Computed values

Crystal & Space group & System & Theory & Remark & Vacuum work function [eV] & measured \\
\hline
Al$_{6}$MoNb & #12 & (010) slab, t$_{film}$ = 5.8 Å & DFT-r2SCAN & - & 4.4 & - \\
In$_{2}$ZnGeN$_{4}$ & #121 & (100) slab, t$_{film}$ = 4.8 Å & DFT-PBEsol & - & 5.8 & - \\
Zn$_{2}$Au$_{2}$YSr & #164 & (11$\bar{2}$0) slab, t$_{film}$ = 4.5 Å & DFT-PBEsol & - & 3.7 & - \\
MoNb$_{3}$CN$_{2}$ & #71 & (100) slab, t$_{film}$ = 4.4 Å & DFT-r2SCAN & - & 3.3 & - \\
Ni$_{4}$SrP$_{2}$ & - & film with its surfaces parallel to the (001) planes, approximately 9 Å thick, indexed in the unit cell of the ordered structure & DFT (LDA) & - & 3.5 & - \\
TcCs$_{2}$Br$_{6}$ & #225 & (111) slab, t$_{film}$ = 12.1 Å & DFT (LDA) & - & 5.2 & - \\
Ni7Cu2 & P-31m & (11-20) surface, 8.5 Å film & DFT-HSE06 & doubtful: the cells may be in different spin or electronic states, so their differences needn't come from the stated change & 4.2 & - \\
TiCu2Al4 & R3m & (11-20) surface, 4.2 Å film & DFT-PBEsol & - & 4.2 & - \\
PtAu4Ag4 & I4/mmm & (110) surface, 12.1 Å film & DFT-HSE06 & doubtful & 4.6 & - \\
V & #227 & (001) slab, t$_{film}$ = 6.3 Å & DFT-PBEsol & - & 3.5 & V (Im-3m): work function = 4.3 eV (bulk) \\
InNi$_{2}$La & #166 & (11$\bar{2}$0) slab, t$_{film}$ = 6.6 Å & DFT-r2SCAN & - & 3.5 & - \\
Ta$_{2}$Ti & #139 & (110) slab, t$_{film}$ = 9.3 Å & vdW-DF-C09 & - & 4.3 & - \\
NbPt6Ni2 & - & (100) film, about 11 Å thick (on the ordered crystal's own axes) & DFT-PBEsol & - & 5.2 & - \\
Ni$_{3}$Co & #44 & (100) slab, t$_{film}$ = 6.1 Å & DFT-r2SCAN & - & 4.4 & - \\
Tl$_{2}$PdNaF$_{6}$ & #139 & (100) slab, t$_{film}$ = 8.9 Å & DFT-HSE06 & - & 5.8 & - \\
AlNiS$_{2}$ & #122 & (110) slab, t$_{film}$ = 3.7 Å & DFT (LDA) & - & 5.3 & - \\
Cu$_{2}$RuY$_{8}$ & - & film with its surfaces parallel to the (110) planes, approximately 10 Å thick, indexed in the unit cell of the ordered structure & TASK & - & 2.6 & - \\
CoTi & #62 & (100) slab, t$_{film}$ = 10.4 Å & DFT-PBEsol & - & 3.4 & - \\
Y$_{2}$C & #164 & (11$\bar{2}$0) slab, t$_{film}$ = 3.5 Å & DFT-r2SCAN & - & 2.4 & Y2C (R-3m): work function = 2.9 eV (polycrystal, photoelectron spectroscopy) \\
MoLuRa$_{2}$O$_{6}$ & #225 & (110) slab, t$_{film}$ = 5.9 Å & DFT-PBEsol & - & 3.2 & - \\
Al$_{7}$Ag$_{2}$ & #162 & (11$\bar{2}$0) slab, t$_{film}$ = 10.2 Å & MGGAC & - & 4.3 & - \\
NbTaHf & #107 & (100) slab, t$_{film}$ = 6.7 Å & DFT-PBEsol & - & 3.6 & - \\
Cu$_{2}$AgNi & #160 & (11$\bar{2}$0) slab, t$_{film}$ = 7.9 Å & r²SCAN+rVV10 & - & 4.3 & - \\
GaZn$_{2}$Y & - & film with its surfaces parallel to the (10$\bar{1}$0) planes, approximately 7 Å thick, indexed in the unit cell of the ordered structure & DFT-HSE06 & - & 2.9 & - \\
SnAu$_{4}$Y & #123 & (110) slab, t$_{film}$ = 10.3 Å & DFT-PBEsol & - & 4.1 & - \\
CoHfSi$_{3}$ & #65 & (100) slab, t$_{film}$ = 7.6 Å & DFT-PBEsol & - & 4.6 & - \\
Sr$_{3}$NaSb$_{2}$H & #71 & (100) slab, t$_{film}$ = 11.8 Å & DFT-PBEsol & - & 3.3 & - \\
V2Ga & - & (110) film, about 11 Å thick, with Ge for the outermost Ga & DFT (LDA) & doubtful & 4.7 & - \\
Ni$_{2}$PtTi$_{2}$ & #127 & (100) slab, t$_{film}$ = 6.7 Å & DFT (LDA) & - & 3.7 & - \\
monoclinic WNbTe4 & #8 & 2D slab, 2-layer stack & r²SCAN+D3(BJ) & - & 5.1 & - \\
B2 ScPt & Pm-3m & (110) surface, 11.5 Å film & r²SCAN+SOC & - & 3.6 & - \\
PtCaP & #187 & (11$\bar{2}$0) slab, t$_{film}$ = 10.0 Å & r²SCAN+D3(BJ)+SOC & - & 4.0 & - \\